Calculated properties

We ran r²SCAN on rhombohedral Ga3Al2N4P (R3m, no. 160) (+0.5% biaxial strain in the (10-10) plane) and found that its cell volume per atom is 12.6 Å³/atom. When α-cristobalite SiO2 (P41212) (+1% biaxial strain in the (110) plane) is calculated with BEEF-vdW, the cell volume per atom is 14.8 Å³/atom. When unstrained SiO2 (P41212) is measured, the volume is 14.36 Å³/atom (301 K, diffraction). We ran r²SCAN on trigonal In5GaSb6 (P3m1, no. 156) and found that its cell volume per atom is 34.2 Å³/atom. When tetragonal ordered SrScIn0.75Ga0.25 (I4mm, no. 107) (+1% uniaxial strain along [110]) is calculated with PET-OMat-S (machine-learned potential), the cell volume per atom is 31.9 Å³/atom. When tetragonal ordered W0.5Mo0.5Pt2 (P4/mmm, no. 123) (+2.4% uniaxial strain along [001]) is calculated with EAM (force field), the cell volume per atom is 15.6 Å³/atom. We ran r2SCAN+D3(BJ) on cubic Sr2AuAs (Fm-3m, no. 225) and found that its cell volume per atom is 27.0 Å³/atom. When rhombohedral KMoCl6 (R-3, no. 148) is calculated with PET-OMat-S (machine-learned potential), the cell volume per atom is 31.3 Å³/atom. We ran PET-OMat-S (machine-learned potential) on rhombohedral Ge3C (R3m, no. 160) (-1.5% uniaxial strain along [11-20]) and found that its cell volume per atom is 17.5 Å³/atom. When tetragonal Cu2FeBr4 (I-42m, no. 121) is calculated with r²SCAN, the cell volume per atom is 25.7 Å³/atom. We ran r2SCAN+SOC on Zr2Ag3 (P4/nmm) and found that its cell volume per atom is 19.3 Å³/atom. When In2BP3 (I-4m2) (-3.6% biaxial strain in the (001) plane) is calculated with rev-vdW-DF2, the cell volume per atom is 19.9 Å³/atom. We ran SOGGA on orthorhombic AgPSe (Pnma, no. 62) and found that its cell volume per atom is 21.6 Å³/atom. When monoclinic Ca3Hf2ZrN6 (C2/m, no. 12) is calculated with SOGGA, the cell volume per atom is 12.8 Å³/atom. When tetragonal Ca2CuO4 (I4/mmm, no. 139) is calculated with r²SCAN, the cell volume per atom is 11.6 Å³/atom. When rhombohedral KTlSn2Br6 (R3, no. 146) is calculated with MACE-MPA-0 (machine-learned potential), the cell volume per atom is 40.5 Å³/atom. We ran MACE-MPA-0+D3(BJ) (machine-learned potential) on monoclinic Se2S (C2, no. 5) (+1.2% biaxial strain in the (010) plane) and found that its cell volume per atom is 28.1 Å³/atom. When hexagonal MoP is calculated with PET-OMAD-S (machine-learned potential), the cell volume per atom is 14.1 Å³/atom. In the lab, it shows a volume of 14.35 Å³/atom (diffraction). When rhombohedral NaTlSe2 (R-3m, no. 166) is calculated with PBEsol+D3, the cell volume per atom is 24.0 Å³/atom. When trigonal Ta4WC2N3 (P3m1, no. 156) is calculated with mBEEF, the cell volume per atom is 10.6 Å³/atom. We ran PBEsol on rhombohedral NaSbF6 (R-3, no. 148) and found that its cell volume per atom is 16.1 Å³/atom. In experiments on NaSbF6 (Fm-3m), the volume is 17.13 Å³/atom (diffraction). We ran HSE06+D3(BJ) on triclinic POF (P1, no. 1) and found that its cell volume per atom is 16.1 Å³/atom. We ran PET-MAD-S 1.6+D3(BJ) (machine-learned potential) on trigonal ordered Hf0.5Ti0.5S2 (P-3m1, no. 164) (+1.2% biaxial strain in the (0001) plane) and found that its cell volume per atom is 21.1 Å³/atom. We ran r²SCAN on rhombohedral CaNiSi2 (R3m, no. 160) and found that its cell volume per atom is 17.8 Å³/atom. When Rb2CuAgZn2Se4 (C2/m) is calculated with r²SCAN, the cell volume per atom is 26.9 Å³/atom.